{"compound": "Ga3P2As", "space_group": "Cmc21", "system": "(110) surface, 3.8 Å film", "method": "HSE06@PBE", "calculated VBM–CBM gap [eV]": 2.88}
{"compound": "monoclinic HfO2", "space_group": "P2_1/c, No. 14", "system": "(010) surface plane, 5.2-Å-thick slab", "method": "PBE0@PBE", "calculated VBM–CBM gap [eV]": 4.19, "measured": "bulk HfO2 (P21/c): band gap = 5.9 eV"}
{"compound": "monoclinic SnSiO4", "space_group": "Pc, No. 7", "method": "PBEsol", "calculated VBM–CBM gap [eV]": 3.11}
{"compound": "marcasite FeS2", "space_group": "Pnnm", "system": "(010) surface, 13.5 Å film", "method": "PBEsol", "remark": "doubtful", "calculated VBM–CBM gap [eV]": 0.27}
{"compound": "HfTiO4", "space_group": "C2", "system": "(100) surface, 4.9 Å film", "method": "PBE", "calculated VBM–CBM gap [eV]": 3.76, "measured": "HfTiO4 (orthorhombic, Pbcn): optical gap = 3.42 eV (nanostructure, nanocrystalline sputtered film, allowed indirect transition, optical transmission)"}
{"compound": "ScN", "system": "(001) thin film, approx. thickness 11 Å, In instead of the outermost Sc", "method": "HSE06", "calculated VBM–CBM gap [eV]": 1.20}
{"compound": "gamma-LiAlO2", "system": "(001) surface plane, 9.4-Å-thick slab", "method": "HSE06@PBE", "calculated VBM–CBM gap [eV]": 5.52}
{"compound": "rhombohedral WS2", "system": "2D form, 4 monolayers", "method": "HSE06@PBE", "calculated VBM–CBM gap [eV]": 1.51, "measured": "WS2 (R3m): optical gap = 1.95 eV (film, 1 layer, 295 K, micro-photoluminescence peak)"}
{"compound": "trigonal MgZnSSe", "space_group": "P3m1, No. 156", "system": "(11-20) surface plane, 4.0-Å-thick slab", "method": "LDA", "calculated VBM–CBM gap [eV]": 2.95}
{"compound": "thortveitite-type In2Ge2O7", "space_group": "C2/m", "system": "(110) surface, 5.3 Å film", "method": "HSE06", "calculated VBM–CBM gap [eV]": 3.20, "measured": "bulk In2Ge2O7 (C2/m): band gap = 4.43 eV"}
{"compound": "InGaSeTe", "space_group": "R3m", "system": "sheet, 1 layer", "method": "LDA", "calculated VBM–CBM gap [eV]": 0.28}
{"compound": "WSSe", "space_group": "P-3m1", "system": "sheet, 2 layers", "method": "RPBE", "calculated VBM–CBM gap [eV]": 1.38, "measured": "WSSe (P3m1): optical gap = 1.84 eV (film, 1 layer, photoluminescence band centre)"}
{"compound": "Sc3InN4", "space_group": "C2/m", "method": "PW91", "calculated VBM–CBM gap [eV]": 1.00}
{"compound": "cubic Al3InN4", "space_group": "P-43m, No. 215", "method": "PBEsol", "calculated VBM–CBM gap [eV]": 2.46}
{"compound": "InSb", "system": "(10-10) film, about 12 Å thick, with Bi for the outermost Sb", "method": "PBE+D3", "calculated VBM–CBM gap [eV]": 0.44}
{"compound": "orthorhombic ScTaO4", "space_group": "Cmmm, No. 65", "method": "GW (G0W0@PBE)", "calculated VBM–CBM gap [eV]": 4.02}
{"compound": "cubic Ta2NbIr", "space_group": "Fm-3m, No. 225", "system": "(110) surface plane, 6.8-Å-thick slab", "method": "PBEsol", "calculated VBM–CBM gap [eV]": 0.00}
{"compound": "3R-MoS2", "system": "2D form, 3 monolayers", "method": "rev-vdW-DF2", "calculated VBM–CBM gap [eV]": 0.96}
{"compound": "cinnabar HgTe", "space_group": "P3121", "system": "(10-10) surface, 10.9 Å film", "method": "HSE06@PBE", "calculated VBM–CBM gap [eV]": 1.47, "measured": "bulk HgTe (F-43m): band gap = 0 eV (a semimetal, at an unstated temperature)"}
{"compound": "cubic PdS2", "method": "HSEsol", "calculated VBM–CBM gap [eV]": 0.00, "measured": "PdS2 (Pbca): band gap = 0.7 eV"}
{"compound": "spinel CdAl2O4", "space_group": "Fd-3m, No. 227", "method": "WC", "calculated VBM–CBM gap [eV]": 2.71}
{"compound": "cubic Ge5C3", "space_group": "P-43m, No. 215", "method": "GFN1-xTB (tight binding)", "calculated VBM–CBM gap [eV]": 0.00}
{"compound": "monoclinic ZrTiSe4", "space_group": "P2/m, No. 10", "system": "2D form, 2 monolayers", "method": "revPBE", "calculated VBM–CBM gap [eV]": 0.00}
{"compound": "HfSnSe4", "space_group": "C2/m", "system": "sheet, 2 layers", "method": "HSE06@PBE", "calculated VBM–CBM gap [eV]": 1.23}
{"compound": "cubic NaTl", "space_group": "Fd-3m, No. 227", "system": "(001) surface plane, 7.5-Å-thick slab", "method": "AM05", "calculated VBM–CBM gap [eV]": 0.00}
{"compound": "monoclinic FeCo2Se4", "space_group": "C2/m, No. 12", "system": "(001) surface plane, 16.1-Å-thick slab", "method": "PBE", "calculated VBM–CBM gap [eV]": 0.00}
{"compound": "rhombohedral Na2TaNbO6", "space_group": "R3, No. 146", "method": "PBEsol", "calculated VBM–CBM gap [eV]": 2.66}
{"compound": "PbSe", "space_group": "Cmcm", "system": "sheet, 1 layer", "method": "HSE06@PBE", "calculated VBM–CBM gap [eV]": 1.70, "measured": "bulk PbSe (phase not stated): band gap = 0.26 eV (300 K, thermal band gap)"}
{"compound": "tetragonal YScN2", "space_group": "P4/mmm, No. 123", "system": "(110) surface plane, 11.7-Å-thick slab", "method": "LDA", "calculated VBM–CBM gap [eV]": 0.00}
{"compound": "monoclinic ZrCl4", "space_group": "P2/c, No. 13", "method": "PBE0@PBE", "calculated VBM–CBM gap [eV]": 5.94}
{"compound": "alpha-MoSi2", "system": "(110) surface plane, 9.0-Å-thick slab", "method": "vdW-DF-C09", "calculated VBM–CBM gap [eV]": 0.00}
{"compound": "tetragonal MnAuIn4", "space_group": "I422, No. 97", "method": "MS2", "calculated VBM–CBM gap [eV]": 0.00}